| Crystal | Symmetry | Theory | Remark | net magnetization [μB per atom] | lab value |
|---|---|---|---|---|---|
| cubic Li4 Pb1 Tl3 | Im-3m | r²SCAN | - | 0.00 | - |
| monoclinic O9 P1 V1 Zr2 | C2/m | r²SCAN | - | 0.00 | - |
| orthorhombic Hf2 N3 Na1 | Immm | r²SCAN | - | 0.00 | - |
| monoclinic ordered Ga0.5Al0.5F3 | C2/m | r²SCAN+rVV10 | - | 0.00 | - |
| WPt2 | Immm | r²SCAN | - | 0.00 | - |
| rhombohedral F3 Rb1 Sn1 | R3m | r²SCAN+rVV10 | - | 0.00 | - |
| rhombohedral Cr1 K1 Se2 | R-3m | r²SCAN | the magnetic order is undecided | 0.75 | saturation moment per atom = 0.6825 μB (in a saturating field, 2 K, vibrating-sample magnetometry) |
| tetragonal Ni2 P1 Si1 Y1 | I4mm | r²SCAN | - | 0.00 | - |